Simulation summary

With DFT (PBE), we obtain for W4Mo in C2/m ((100) in-plane biaxial strain of +2.4%) a volume of 16 Å³ per atom.
Calculations on VIrSi in F-43m with DFT-LDA yield a volume of 15 Å³ per atom.
When unstrained MnB (Pnma) is measured, the volume is 8.58 Å³/atom (diffraction). With PET-OMat-S (machine-learned potential), we obtain for FeB-type MnB in Pnma ([100] axis strained uniaxially by +1%) a volume of 8 Å³ per atom.
Calculations on BiSbTe3 in R3m with PBE+D3(BJ) yield a volume of 33 Å³ per atom.
With r2SCAN meta-GGA, we obtain for HgMg5Te6 in Cm a volume of 34 Å³ per atom.
With PET-MAD-S 1.6 (machine-learned potential), we obtain for WS3 in P4/ncc (remark: doubtful: it relaxed to a cell whose proportions differ from the given one's by over 8%) a volume of 23 Å³ per atom.
Calculations on CsGeBrCl2 in P4/mmm with DFT (PBE) yield a volume of 32 Å³ per atom.
With EAM (force field), we obtain for Ti2NiCu in P21/m ([001] axis strained uniaxially by -0.75%) a volume of 15 Å³ per atom.